Simulation summary

Formula  Space group  System  Functional  Remark  Result  measured
Mg2Ni3O6  C2/m  element: O  r2SCAN  -  surface V_O formation energy 2.58 eV  -
Zn4PS2Br  No. 31  -  HSE06  -  calculated lowest direct bandgap 2.85 eV; calculated band gap with SOC 2.84 eV  -
Nb4Mo10P7S14  P321  -  r2SCAN+rVV10  -  barrier height for layer gliding 0.35 meV/Å^2; interlayer slip barrier (harder-to-shear interface if there are two) 1.17 meV/Å^2  -
LiPt2Ga  P4/mmm  -  r2SCAN  -  density ρ 14.17 g/cm3; formation energy ΔEcp relative to the most competing phases 19 meV/atom; crystal binding energy relative to isolated atoms 4.71 eV per atom; density of states at the Fermi energy 0.22 per eV per atom  -
LiCaLu31O46  No. 1  -  HSE06  -  calculated bandgap energy 2.1 eV  -
Rb3Ac2AuS4  P2/m  -  HSE06  -  calculated bandgap energy 0.7 eV  -
chalcopyrite BeSnAs2  I-42d  -  G0W0 with spin-orbit coupling  -  calculated bandgap energy 1.4 eV  -
wurtzite-derived beryllium silicon nitride  -  -  BEEF-vdW  -  volume per atom 8 Å³ per atom  volume 8.36 Å³/atom (diffraction)
Li4Sr4Sb3As  P63/mmc  -  the study of doping limits (r2SCAN, against HSE06's band edges)  -  n-type dopability limit below the conduction-band minimum (CBM) -0.17 eV  -
Pb2NiF6  No. 138  -  r2SCAN+U  -  volume per atom 14 Å³ per atom  -
Ru5Al6  No. 71  -  r2SCAN  -  volume per atom 14 Å³ per atom  -
Zn2InAl3Se8  No. 81  -  derived from HSE06, and from the study of doping limits (r2SCAN+rVV10, against HSE06's band edges)  -  doping-limit window width 1.31 eV  -
Tb2Al2Si3  No. 166  -  r2SCAN  -  bulk modulus B 77 GPa  -
Cu2In3  No. 164  -  r2SCAN  -  r²SCAN adsorption energy of H2O -0.41 eV; ΔEad(H2O) − ΔEad(NH3) from DFT with r²SCAN 0.24 eV  -
Sc5AsS4  No. 71  -  r2SCAN+rVV10  -  density ρ 3.93 g/cm3; formation energy ΔEcp relative to the most competing phases 12 meV/atom; crystal binding energy relative to isolated atoms 5.69 eV per atom; density of states at the Fermi energy 0.47 per eV per atom  -
SrO2 (strontium peroxide)  No. 139  -  HSE06  -  calculated bandgap energy 4.6 eV  -
LaY2Co  Pnma  -  r2SCAN  -  volume per atom 27 Å³ per atom  -
TlHo2(AsO4)3  Fddd  -  G0W0 with the Bethe-Salpeter equation (from r2SCAN)  4f levels left out  calculated optical band gap (G0W0-BSE) 4.32 eV; calculated electron–hole binding energy counted in the optical gap E_opt 0.56 eV  -
AgIn8GaAl6O24  No. 38  -  r2SCANh  -  volume per atom 11 Å³ per atom  -
B2S3 (boron sulfide)  No. 12  -  optB86b-vdW  -  net magnetic moment μ 0.0 μB/atom  -
CaNi8Zn4 (100)  No. 139  -  r2SCAN  on the Zn side of (100), next to Ni and Zn  energy barrier for dissociating gaseous N2 on the surface (r²SCAN) 0.85 eV  -
LiMo3B8 (110)  No. 12  -  r2SCAN  -  specific surface energy 1.9 J/m2  -
LiFeO2 (lithium iron(III) oxide)  No. 227  -  HSE06  -  volume per atom 9 Å³ per atom  -
Cu4InGa11As8S8  No. 115  -  r2SCAN  -  enthalpy of formation -0.6 eV per atom  -